When GaAl₅P₆ (space group Pm) is calculated with PET-MAD-S 1.6+D3(BJ) (machine-learned potential), the volume is 20 A^3/atom.

We ran r2SCAN on K₂ZrMoO₆ (space group P4/mmm) and found that its volume is 13 A^3/atom.

When GaB₄N₃P₂ (space group R3m) ((0001) plane strained biaxially by +1%) is calculated with PET-OMAD-S (machine-learned potential), the volume is 9 A^3/atom.

We ran PBEsol on Sc₂TaNbO₈ (space group P2) (ε_[100] = +2.4%, uniaxial) and found that its volume is 12 A^3/atom.

When RbKAl₂H₈ (space group Cmmm) is calculated with PBEsol, the volume is 12 A^3/atom.

When Sc₃InN₄ (space group I4/mmm) ((001) plane strained biaxially by +1%) is calculated with PET-MAD-S 1.6 (machine-learned potential), the volume is 12 A^3/atom.

We ran LDA on Ta₂NiS₅ (space group Cmcm) ((010) plane strained biaxially by +1%) and found that its volume is 18 A^3/atom.

When Lu2NiSi3 (space group P-6m2) is calculated with PET-OMat-S (machine-learned potential), the volume is 17 A^3/atom.

We ran LDA on GaAlAs2 (space group Pmc21) and found that its volume is 22 A^3/atom.

We ran PBEsol on Ge3Si3P8 (space group Pm) and found that its volume is 21 A^3/atom.

We ran PBEsol on Ga₂AlP₃ (space group Imm2) and found that its volume is 20 A^3/atom.

We ran PBE+D3 on InB₃P₂Sb₂ (space group Pm) and found that its volume is 18 A^3/atom.

We ran PBE on NbMoN₂ (space group P-3m1) (P-3m1 configuration, 62% heteroatomic pairs) and found that its volume is 10 A^3/atom.

When rock-salt HgTe (space group Fm-3m) is calculated with r2SCAN, the volume is 28 A^3/atom. In experiments on HgTe (F-43m), the volume is 33.70 Å³/atom (diffraction).

We ran PBEsol on AgCu4NiSn2 (space group R3m) (at 4 GPa) and found that its volume is 14 A^3/atom.

We ran optB88-vdW on 2H graphite (C) and found that its volume is 9 A^3/atom. Experimentally, it has a volume of 8.82 Å³/atom (diffraction).

We ran SevenNet-l3i5+D3(BJ) (machine-learned potential) on Na₃LiCl₃I (space group R3m) ((0001) plane strained biaxially by +1%) and found that its volume is 23 A^3/atom.

We ran PET-OMat-S (machine-learned potential) on Zr₃CN (space group R-3) ((0001) plane strained biaxially by -2%) and found that its volume is 15 A^3/atom.

When TaSe₄ (space group P4/mcc) is calculated with PBEsol, the volume is 22 A^3/atom.

When Rh₅B₄ (space group P6₃/mmc) is calculated with PET-OMat-S (machine-learned potential), the volume is 11 A^3/atom. In the lab, it shows a volume of 10.72 Å³/atom (diffraction).

We ran PBEsol on TaNbSe5 (space group I4mm) and found that its volume is 39 A^3/atom.

When Ba2InNbO6 (space group P4/mmm) is calculated with r2SCAN, the volume is 14 A^3/atom.

When Ga5P2As3 (space group Imm2) (-1% uniaxial strain along [010]) is calculated with PET-OMAD-S (machine-learned potential), the volume is 21 A^3/atom.

When Sc₂In₃AlN₆ (space group Fmmm) (Fmmm configuration, 50% heteroatomic pairs) is calculated with PBE, the volume is 12 A^3/atom.